potassium uranate (space group I4/mmm), biaxial ε∥ = +3%, (100) plane by MACE-MPA-0 (machine-learned potential) => volume per atom 19 Å³ per atom; vs expt.: unstrained K2UO4 (I4/mmm): volume = 17.62 Å³/atom (diffraction)